First-principles data

Formula; Symmetry; System; Method; Remark; Result; lab value
Sn2Ge2SeS2Te; Pm; -; DFT (LDA); -; hole effective mass mh* harmonically averaged over directions 0.400 m_e; -
In4TeSe2S; -; ultrathin sheet; DFT-PBE; -; calculated E_gap 1.60 eV; -
InGaAlAs3; Cm; -; DFT-r2SCAN; -; V/N 24.6 Å3/atom; -
CuHgSBr; Pmma; -; DFT-PBE; -; calculated E_gap 0.45 eV; -
Pb2CuTeO6; I4/m; -; DFT-HSE06; -; calculated E_gap 2.75 eV; -
HfZrO4; Cmmm; uniaxial strain ε = +1% along [100]; WC; -; "strain energy Es 1.496 meV/atom; uniaxial normal stress (compression negative) 3.811 GPa"; -
CoPd3Ni2; Amm2; +1% biaxial strain in the (001) plane; DFT-PBEsol; -; "distance from Pd to its farthest first-shell neighbor 2.695 Å; εzz (z normal to the (001) plane) -0.948 %"; -
TiSTe; P-3m1; same cell size and shape as MoSTe; r²SCAN+rVV10; -; "DOS near EF (about ±0.2 eV) 0.802 states/eV per atom; spin polarization P close to the Fermi level 27.11 %; largest atomic spin magnetic moment 0.255 μ_B"; -
Sc3BiO6; R3; uniaxial strain ε = +1.5% along [0001]; DFT-PBEsol; -; calculated E_gap 3.09 eV; -
Pb3HfSn2O9; Cmmm; -; LAK; -; calculated E_gap 3.30 eV; -
Pd3RuGe2Si2; Pm; -; DFT-PBE; -; average nearest-neighbor distance at the 6-coordinate Ru site 2.493 Å; -
Co; Im-3m; -; DFT-PBEsol; -; V/N 10.6 Å3/atom; Co (Fm-3m): volume 11.13 Å³/atom (diffraction)
GeS; -; ultrathin sheet; BLYP; without LO-TO splitting; highest-frequency Γ mode without LO–TO splitting 321 cm^-1; -
InCrO3; Pna21; -; r²SCAN+rVV10; -; net magnetic moment μ 0.60 Bohr magnetons per atom; -
V3NbC4; P4/mmm; -; DFT-PBE; -; "ρ_calc 6.290 g/cm³; avg. NN distance rNN 2.065 Å; cell length a 3.023 Å; lattice parameter c 8.486 Å; average nearest-neighbor distance at the 6-coordinate V site 2.125 Å"; -
cubic SrSnO3; -; -; MS2; -; V/N 13.5 Å3/atom; SrSnO3 (Pnma): volume 13.07 Å³/atom (diffraction)
As2S3; C2/m; same cell size and shape as As2Se3; DFT-HSE06; -; calculated E_gap 1.16 eV; unstrained As2S3 (phase not stated): band gap 2.5 eV (single crystal, indirect, optical absorption)
AgLaNCl; R3m; -; SevenNet-l3i5 (machine-learned potential); -; V/N 21.1 Å3/atom; -
In3Al2N5; Imm2; -; DFT-PBEsol; -; E_f -0.57 eV atom⁻¹; -
greenockite (CdS); -; under 2 GPa pressure; DFT-PBEsol; doubtful; static relative permittivity 9.2; CdS (P63mc) at ambient pressure: static permittivity 8.9 (300 K)
VTi3Si2Ge2; Pm; ε_biax = +2.4% in the (010) plane, all other strains zero; DFT-r2SCAN; -; "avg. NN distance rNN 2.528 Å; min. Ge–1NN distance 2.570 Å; distance from Ge to its farthest first-shell neighbor 3.033 Å"; -
Cr2I2ClBr3; -; ultrathin sheet, +0.5% in-plane biaxial strain; DFT-HSE06; doubtful; ionisation energy 7.23 eV; -
TiTa; Cmmm; +2.4% uniaxial strain along [100]; CHGNet 0.3.0 (machine-learned potential); -; "strain energy Es 1.022 meV/atom; uniaxial normal stress (compression negative) 0.825 GPa"; -
MnFeGa2; P4/mmm; -; PET-OMat-S (machine-learned potential); -; "GH 48.14 GPa; VRH Young's modulus 124.2 GPa; C11 202.0 GPa; C12 24.52 GPa; C13 77.12 GPa; C33 129.2 GPa"; -